Simulation summary

With DFT-LDA, we obtain for the $\mathrm{Sb_{Sn}}$ defect in SnGe$_{7}$ [No. 25] (on 1 of 4 sublattice sites) a cell parameter a of 4.065 Å, a unit cell dimension b of 13.25 Å, a c-axis lattice parameter of 7.060 Å, an avg. dopant–NN distance (4 neighbors) of 2.628 Å and an atomic volume change ΔΩ/Ω$_{0}$ of 0.609 %.
With WC, we obtain for SnO$_{2}$ [No. 65] ((110) biaxial strain, ε$_{∥}$ = +1%) a theoretical width of the largest electronic gap close to E$_{F}$ of 0.750 eV and a theoretical E$_{gap}$ (HOMO-LUMO) of 0.750 eV. As measured, unstrained SnO2 (P42/mnm) has a band gap of 3.6 eV (300 K, optical).